Task: estimate the r2SCAN meta-GGA result for Ba2ZrTiO6 [P4/mmm] (-1.5% biaxial strain in the (110) plane).
Answer: computed min. direct gap 2.786 eV

Q: What does HSE06 hybrid DFT give for beta-gallium selenide?
A: The computed min. direct gap is 1.710 eV.
Experimentally, GaSe (P63/mmc) has a smallest direct gap of 1.97 eV (powder, diffuse reflectance).

Task: estimate the HSE06@PBE result for orthorhombic Cd2HgS3 [Imm2, orthorhombic].
Answer: computed min. direct gap 1.457 eV

Task: estimate the DFT (PBEsol) result for orthorhombic SnGe2SiO8 [Cmm2, orthorhombic].
Answer: computed min. direct gap 1.742 eV

Q: What does GW (G0W0@PBE) give for ScTlS2 [P63/mmc]?
A: The computed min. direct gap is 2.931 eV.

Task: estimate the HSE06@PBE result for orthorhombic NaSi2N3 [Cmc21, orthorhombic] (shear strain of +3.38% between the [100] and [001] directions).
Answer: computed min. direct gap 5.786 eV

Task: estimate the HSE06 hybrid DFT result for WN2 [P-6m2] (+2% uniaxial strain along [1-100], other dimensions held).
Answer: computed min. direct gap 1.948 eV

Q: What does PBE0@PBE give for orthorhombic HgPNI2 [Amm2, orthorhombic]?
A: The computed min. direct gap is 2.848 eV.

Task: estimate the GLLB-SC result for tetragonal BaSrHf2O6 [P4/mmm, tetragonal] (+3% biaxial strain in (001), no Poisson relaxation).
Answer: computed min. direct gap 6.700 eV

Q: What does HSEsol give for rhombohedral ScInO3 [R32, rhombohedral]?
A: The computed min. direct gap is 4.681 eV.

Task: estimate the HSE03 result for rhombohedral ZnTlGaO4 [R3m, rhombohedral] (uniaxial strain ∥ [11-20]: -2%).
Answer: computed min. direct gap 1.533 eV

Task: estimate the r²SCAN+rVV10 result for Y2HfGeO7 [Cm] (at 2.5 GPa).
Answer: computed min. direct gap 3.012 eV

Q: What does HSE06 hybrid DFT give for monoclinic cadmium pyroarsenate [C2/m, monoclinic] (fixed Cu2As2O7 cell)?
A: The computed min. direct gap is 3.389 eV.

Task: estimate the PBE0@PBE result for yttrium zirconate pyrochlore (-2.4% biaxial strain in (001), no Poisson relaxation).
Answer: computed min. direct gap 5.182 eV

Q: What does r2SCAN meta-GGA give for GaAl2PAs2 [I-4m2]?
A: The computed min. direct gap is 1.819 eV.

Q: What does RPBE give for a 2D sheet of ScInTe3?
A: The computed min. direct gap is 0.539 eV.

Q: What does DFT-LDA give for trigonal Ba3SrTa2O9 [P-3m1, trigonal] ((11-20) plane strained biaxially by +2%)?
A: The computed min. direct gap is 3.386 eV.

Task: estimate the revPBE result for LaYO3 [P3m1] (+3% uniaxial strain along [11-20]).
Answer: computed min. direct gap 4.477 eV

Q: What does DFT (PBEsol) give for trigonal BaSrPbSnO6 [P3m1, trigonal]?
A: The computed min. direct gap is 1.566 eV.

Task: estimate the HSE06@PBE result for trigonal HgZn3S2Se2 [P3m1, trigonal].
Answer: computed min. direct gap 0.961 eV

Task: estimate the TPSS result for Cs3ZnBr5 [I4/mcm].
Answer: computed min. direct gap 4.123 eV

Task: estimate the GLLB-SC result for rhombohedral TiSiC2 [R3m, rhombohedral] (uniaxial strain ∥ [11-20]: +1.6%).
Answer: computed min. direct gap 2.488 eV

Task: estimate the DFT-LDA result for CsCl-type CsBr [Pm-3m] (+1.2% biaxial strain in the (110) plane).
Answer: computed min. direct gap 4.486 eV
In experiments on unstrained CsBr (Pm-3m), the band gap is 7.3 eV.

Task: estimate the SCAN result for monoclinic Si7Ge [Cm, monoclinic].
Answer: computed min. direct gap 0.935 eV